DFT results

Compound	Symmetry	System	Theory	Remark	Result	measured
diplatinum silicide	P31m, no. 157	Pd atom occupying a Pt lattice site (11-fold site), 1/18 substitution	PBEsol	-	density of states N(E) averaged over approximately E_F ± 0.4 eV 0.193 states/eV per atom	-
β1-Cu3Al	Fm-3m	-	r²SCAN+D3(BJ)-ATM	-	density of states N(E) averaged over approximately E_F ± 0.4 eV 0.262 states/eV per atom	-
vanadium dioxide(R)	-	Al atom occupying a vanadium lattice site, 1/8 substitution	r²SCAN	-	density of states N(E) averaged over approximately E_F ± 0.4 eV 0.430 states/eV per atom; electron spin polarization in an energy window around E_F 99.13 %; total spin magnetic moment of the cell 6 μ_B; highest spin moment of any atom 1.137 μ_B	-
monoclinic trinickel tetraselenide	-	S atom occupying a Se lattice site (5-fold site), x_S = 12.5%	LDA	-	density of states N(E) averaged over approximately E_F ± 0.4 eV 0.636 states/eV per atom	-
Sr	Fm-3m	-	PBE	-	density of states N(E) averaged over approximately E_F ± 0.4 eV 1.278 states/eV per atom	-
CGe2Si3	P3m1, no. 156	neutral C on the Si site (next to 1 C), 24 atoms/cell	PBEsol	-	density of states N(E) averaged over approximately E_F ± 0.4 eV 0.145 states/eV per atom	-
Cd2SSe	R-3m	-	PBE+D3	-	density of states N(E) averaged over approximately E_F ± 0.4 eV 0.115 states/eV per atom	-
O8WZr3	P1, no. 1	-	PBEsol	-	density of states N(E) averaged over approximately E_F ± 0.4 eV 0.381 states/eV per atom	-
GePdPtSi	Pmn21, no. 31	Bi atom occupying a Si lattice site, x_Bi = 12.5%	PBE	-	density of states N(E) averaged over approximately E_F ± 0.4 eV 0.303 states/eV per atom	-
Ir6Pt	Immm	-	r²SCAN	-	density of states N(E) averaged over approximately E_F ± 0.4 eV 0.956 states/eV per atom	-
NbSi2Ti	Immm, no. 71	As atom occupying a Si lattice site, doped with 25% arsenic, biaxially strained by +0.5% in the ordered crystal's own (001) plane	PBEsol	-	density of states N(E) averaged over approximately E_F ± 0.4 eV 0.525 states/eV per atom	-
germanium	-	neutral F at an interstitial site, 32 atoms/cell	PBEsol	-	density of states N(E) averaged over approximately E_F ± 0.4 eV 0.112 states/eV per atom	-
L10 NiPt	P4/mmm	-	r²SCAN	-	density of states N(E) averaged over approximately E_F ± 0.4 eV 1.018 states/eV per atom; electron spin polarization in an energy window around E_F -57.29 %; highest spin moment of any atom 0.874 μ_B	Ni0.5Pt0.5 (alloy, Fm-3m): ordered moment = 0.28 μB (for Ni, magnetic diffuse neutron scattering)
CSi7	P-4m2, no. 115	neutral missing C atom, 32 atoms/cell	PBEsol	-	density of states N(E) averaged over approximately E_F ± 0.4 eV 0.115 states/eV per atom	-
F6LiPt	R-3, no. 148	neutral F self-interstitial, 32 atoms/cell	rev-vdW-DF2	-	density of states N(E) averaged over approximately E_F ± 0.4 eV 0.595 states/eV per atom	-
MoReS2Te2	Imm2	neutral Re vacancy, 24-atom cell	r²SCAN	-	density of states N(E) averaged over approximately E_F ± 0.4 eV 0.379 states/eV per atom	-
molybdenum ditelluride	P21/m, no. 11	-	vdW-DF2	-	density of states N(E) averaged over approximately E_F ± 0.4 eV 0.359 states/eV per atom	-
V2CrTa3C6	P-6	-	revPBE	-	density of states N(E) averaged over approximately E_F ± 0.4 eV 0.530 states/eV per atom; mixing energy relative to VTaC2 and CrTaC2 in the P-6 structure -23.40 meV atom⁻¹	-
Al2Cu	C2/m, no. 12	neutral C at an interstitial site, 36 atoms/cell	r²SCAN	-	density of states N(E) averaged over approximately E_F ± 0.4 eV 0.323 states/eV per atom	-
NbSe3TeW	Pm, no. 6	P atom occupying a Se lattice site (site 4 of 6), x_P = 16.7%	LDA+SOC	-	density of states N(E) averaged over approximately E_F ± 0.4 eV 0.438 states/eV per atom	-
Mo3PtSe8	Pmm2, no. 25	neutral missing Mo atom (site 2 of 3), 24 atoms/cell	rev-vdW-DF2	-	density of states N(E) averaged over approximately E_F ± 0.4 eV 0.316 states/eV per atom	-
rocksalt titanium carbide	-	-	PBE	-	density of states N(E) averaged over approximately E_F ± 0.4 eV 0.157 states/eV per atom	-
Ge2Te5Ti2	P-3m1, no. 164	-	rev-vdW-DF2	-	density of states N(E) averaged over approximately E_F ± 0.4 eV 0.654 states/eV per atom	-
AlBaSi	P-6m2, no. 187	-	optB88-vdW	-	density of states N(E) averaged over approximately E_F ± 0.4 eV 0.537 states/eV per atom	-
Mo2PAs3	Cm	-	r²SCAN	-	density of states N(E) averaged over approximately E_F ± 0.4 eV 0.305 states/eV per atom	-
HfN3NbZr	C2, no. 5	C atom occupying a N lattice site (site 1 of 3), 1/15 substitution	PBEsol	-	density of states N(E) averaged over approximately E_F ± 0.4 eV 0.352 states/eV per atom	-
NbS7SeW3	Pm, no. 6	-	GFN1-xTB (tight binding)	-	density of states N(E) averaged over approximately E_F ± 0.4 eV 0.327 states/eV per atom	-
Al7Cu	C2/m, no. 12	neutral missing Al atom (site 3 of 4), 24 atoms/cell	PBEsol	-	density of states N(E) averaged over approximately E_F ± 0.4 eV 0.413 states/eV per atom	-
HfN4Ti2Zr	C2/m, no. 12	-	PBE	-	density of states N(E) averaged over approximately E_F ± 0.4 eV 0.393 states/eV per atom; mixing energy relative to ZrTi3N4 and ZrHf3N4 in the C2/m structure 1.364 meV atom⁻¹	-
orthorhombic CoTe2	Pnnm	Ni substituting for Co, 25% Ni	LAK	-	density of states N(E) averaged over approximately E_F ± 0.4 eV 0.317 states/eV per atom; electron spin polarization in an energy window around E_F 79.03 %; total spin magnetic moment of the cell 5.002 μ_B; highest spin moment of any atom 1.495 μ_B	-
PtPdSi2	Pmn21	-	vdW-DF-cx	-	density of states N(E) averaged over approximately E_F ± 0.4 eV 0.260 states/eV per atom	-
NbS3SeW	P3m1, no. 156	Ta atom occupying a W lattice site, 1/4 substitution	rev-vdW-DF2	doubtful	density of states N(E) averaged over approximately E_F ± 0.4 eV 0.500 states/eV per atom	-